Sr₂Zr₇O₁₆ [R3̄, no. 148] | r2SCAN0 (remark: without LO-TO splitting) | highest zone-center phonon 802 cm⁻¹
alpha-quartz SiO₂ [P3₂21, no. 154] | DFT-r2SCAN (remark: without LO-TO splitting) | highest zone-center phonon 1164 cm⁻¹; vs measured: highest zone-centre phonon 1157 cm⁻¹ (1.5 K, infrared reflectivity fit)
Y₂ZrO₅ [Pnma, no. 62] | DFT-r2SCAN (remark: without LO-TO splitting) | highest zone-center phonon 660 cm⁻¹
Ga₄As₂O₉ [Pbam, no. 55] | DFT-r2SCAN (remark: without LO-TO splitting) | highest zone-center phonon 924 cm⁻¹
HfSnO₄ [Cmmm, no. 65] | DFT-r2SCAN (remark: without LO-TO splitting) | highest zone-center phonon 778 cm⁻¹
tetragonal CaWO₄ | r2SCAN+U (remark: without LO-TO splitting) | highest zone-center phonon 924 cm⁻¹; vs measured: highest zone-centre phonon 910 cm⁻¹ (spontaneous Raman)
orthorhombic BaNb₂O₆ [C222₁, no. 20] | DFT-HSE06 (remark: without LO-TO splitting) | highest zone-center phonon 931 cm⁻¹
beta-Ga₂O₃ [C2/m, no. 12] | DFT-HSE06 (remark: without LO-TO splitting) | highest zone-center phonon 768 cm⁻¹; vs measured: highest zone-centre phonon 767 cm⁻¹ (at room temperature, by Raman scattering, on a single crystal)
barylite-1O (BaBe₂Si₂O₇) | DFT-r2SCAN (remark: without LO-TO splitting) | highest zone-center phonon 1055 cm⁻¹
ilmenite-type ZnGeO₃ | DFT-r2SCAN (remark: without LO-TO splitting) | highest zone-center phonon 708 cm⁻¹
Ca5Ge3O11 [P-1] | DFT-r2SCAN (remark: without LO-TO splitting) | highest zone-center phonon 822 cm⁻¹
HfTiO4 [P21212] | DFT-HSE06 (remark: without LO-TO splitting) | highest zone-center phonon 810 cm⁻¹
Ba3La4O9 [R3] | DFT-HSE06 (remark: without LO-TO splitting) | highest zone-center phonon 600 cm⁻¹
Sn₃O₄ [P2₁/c, no. 14] | r2SCAN+rVV10 (remark: without LO-TO splitting) | highest zone-center phonon 722 cm⁻¹; vs measured: Sn3O4 (monoclinic, P21/c): highest zone-centre phonon 700 cm⁻¹ (film, 295 K, Raman)
X2-Sc₂SiO₅ [C2/c, no. 15] | DFT-r2SCAN (remark: without LO-TO splitting) | highest zone-center phonon 1015 cm⁻¹
Zr3TiO8 [I-42m] | DFT-r2SCAN (remark: without LO-TO splitting) | highest zone-center phonon 747 cm⁻¹
Hf₃SnO₈ [P2, no. 3] | DFT-HSE06 (remark: without LO-TO splitting) | highest zone-center phonon 778 cm⁻¹
Ca₃MgO₄ [Cmmm, no. 65] | DFT-r2SCAN (remark: without LO-TO splitting) | highest zone-center phonon 536 cm⁻¹
Sr2Cu2ZrS5 [C2/m] | DFT-r2SCAN (remark: without LO-TO splitting) | highest zone-center phonon 336 cm⁻¹
cuspidine-type Gd₄Ga₂O₉ | DFT-r2SCAN (remark: without LO-TO splitting) | highest zone-center phonon 794 cm⁻¹
AcNbO4 [I41/a] | DFT-r2SCAN (remark: without LO-TO splitting) | highest zone-center phonon 814 cm⁻¹
Sr₂MgTeO₆ [C2/m, no. 12] | DFT-HSE06 (remark: without LO-TO splitting) | highest zone-center phonon 787 cm⁻¹
hexagonal Bi₂Ge₂Te₅ [P3̄m1, no. 164] | r2SCAN+rVV10 (remark: without LO-TO splitting) | highest zone-center phonon 159 cm⁻¹
Ba2BiInS5 [Cmc21] | r2SCAN+rVV10 (remark: without LO-TO splitting) | highest zone-center phonon 345 cm⁻¹
SrMgHf₇O₁₆ [P1, no. 1] | PBE0 (remark: without LO-TO splitting) | highest zone-center phonon 817 cm⁻¹
Ga₂Si₂O₇ [P2₁/c, no. 14] | DFT-r2SCAN (remark: without LO-TO splitting) | highest zone-center phonon 1196 cm⁻¹
Ag₂Nb₄O₁₁ [Cc, no. 9] | DFT-HSE06 (remark: without LO-TO splitting) | highest zone-center phonon 893 cm⁻¹
orthorhombic La₂TiO₅ | DFT-HSE06 (remark: without LO-TO splitting) | highest zone-center phonon 849 cm⁻¹
scheelite-type BaWO₄ [I4₁/a, no. 88] | DFT-r2SCAN (remark: without LO-TO splitting) | highest zone-center phonon 938 cm⁻¹; vs measured: highest zone-centre phonon 926 cm⁻¹ (scheelite, single crystal, 300 K, Raman scattering)
Hg3W2O9 [P21/m] | DFT-HSE06 (remark: without LO-TO splitting) | highest zone-center phonon 1010 cm⁻¹
wolframite-type ScTaO₄ | DFT-HSE06 (remark: without LO-TO splitting) | highest zone-center phonon 840 cm⁻¹
La₂Si₃O₉ [P6₃/m, no. 176] | DFT-r2SCAN (remark: without LO-TO splitting) | highest zone-center phonon 1079 cm⁻¹